Calculated properties

- Ru4VZr5 (P4/mmm, #123): SevenNet-0 (machine-learned potential) (remark: not the ground state; without LO-TO splitting) top zone-centre optical mode 210 cm-1
- VBa2N3 (Cmce, #64), As_N defect (site 2 of 3), 1/12 substitution: HSE06 hybrid DFT computed maximum bandgap in the neighbourhood of the Fermi energy 2.012 eV, computed occupied-unoccupied gap 2.012 eV
- ZnRh2B (P21/m, #11): SOGGA11 D(E) averaged from about 0.4 eV below to about 0.4 eV above EF 0.378 states/eV per atom
- (100) Zn2Rh2Mg surface (P4/mbm, #127), 3.4 Å slab: HSE06 hybrid DFT work function 4.22 eV
- (10-11) Ga2Ru2V3 surface (R-3m, #166), 3.6 Å slab: r2SCAN meta-GGA surface energy σ 2.79 J m-2
- BiSbSeTe2 (R-3m, #166), two-dimensional crystal, 2 layers thick: HISS+SOC EA 5.03 eV
- TiGeO4 (C2/m), (110) surface, 10.5 Å film: HSE06 hybrid DFT computed direct gap Eg,dir 4.498 eV
- (001) Al3Pt2Sr2 surface (C2/m, #12), 19.4 Å slab: r2SCAN meta-GGA surface energy σ 1.04 J m-2
- Al3GaB4CN7 (P1, #1), two dopants in close proximity: DFT (PBEsol) (remark: doubtful: the cells may differ in a second way, such as a distortion that only some of them made, so their differences needn't come from the stated change) pair interaction energy (negative = attractive) -2.643 eV
- Al4Cu5Ni (P3m1, #156), Sn_Al defect (site 1 of 4), 25% Sn substitution: DFT (PBEsol) D(E) averaged from about 0.4 eV below to about 0.4 eV above EF 0.525 states/eV per atom, spin polarization P close to the Fermi level -10.11 %
- W7Ti (Im-3m, #229), v_W (q = 0) defect (next to 2 Ti and 6 W), 32-atom supercell: optB88-vdW D(E) averaged from about 0.4 eV below to about 0.4 eV above EF 0.599 states/eV per atom
- AgAlTe2 (I-42d), Gd substituting for Ag, 1 in 10: HSE06 hybrid DFT (remark: doubtful: the k-mesh, or the interpolation on it, may be too coarse) computed maximum bandgap in the neighbourhood of the Fermi energy 1.641 eV, total spin moment ms of the cell 7 μ_B, largest local spin magnetic moment μ_spin 7.171 μ_B; vs measured: undoped AgAlTe2 (I-42d): band gap 2.35 eV
- (11-20) BiSc2Se surface (R3m, #160), 5.8 Å slab: r2SCAN meta-GGA surface energy σ 0.84 J m-2
- Sn5Ge9 (Imm2, #44), Si_Ge defect (site 7 of 9), 1/18 substitution: DFT (PBEsol) D(E) averaged from about 0.4 eV below to about 0.4 eV above EF 0.100 states/eV per atom
- SnMnSr4O8 (P4/mmm, #123): DFT (PBEsol) (remark: not the ground state) D(E) averaged from about 0.4 eV below to about 0.4 eV above EF 0.198 states/eV per atom, spin polarization P close to the Fermi level 80.65 %, largest local spin magnetic moment μ_spin 2.469 μ_B
- (10-10) InZnCa surface (P-62m, #189), 6.3 Å slab: r2SCAN meta-GGA surface energy σ 0.89 J m-2
- Ti2Al2BaO8 (P-3, #147): HSE06 hybrid DFT computed VBM–CBM gap 6.58 eV
- La4GePTe2 (P2/m, #10), Br_P defect, 1/4 substitution: HSE06 hybrid DFT D(E) averaged from about 0.4 eV below to about 0.4 eV above EF 0.309 states/eV per atom
- V8Al4CN3 (P-3m1): DFT-LDA (remark: doubtful: it includes the strain energy of another functional's geometry) ΔEf -0.89 eV atom⁻¹
- Pd3AuP8 (R-3): DFT (PBEsol) D(E) averaged from about 0.4 eV below to about 0.4 eV above EF 0.358 states/eV per atom
- (10-10) ZnCo3 surface (R-3m, #166), 5.8 Å slab: DFT (PBEsol) work function 4.59 eV
- ScNi2Ge2 (I4/mmm), (100) surface, 5.8 Å film: r2SCAN+rVV10 D(E) averaged from about 0.2 eV below to about 0.2 eV above EF 0.661 states/eV per atom
- Zr4SeS7 (R3m): GFN1-xTB (tight binding) hole effective mass mh* harmonically averaged over directions 1.226 m_0, G_VRH 13.63 GPa, E_VRH 34.85 GPa, maximum phonon frequency at Γ (simulation cell) 304.5 cm-1, mixing energy relative to ZrS2 and ZrSe2 in the Fd-3m structure -14.07 meV/atom, isotropic Poisson ratio (VRH) 0.278
- trigonal ordered K$_{1.5}$Na$_{1.5}$Bi (P3m1, #156), Rb-for-K substitution (next to 4 Bi, 1 K and 6 Na), 1 in every 12 substituted: revPBE0+SOC (remark: doubtful: the k-mesh, or the interpolation on it, may be too coarse) computed maximum bandgap in the neighbourhood of the Fermi energy 0.323 eV, computed occupied-unoccupied gap 0.323 eV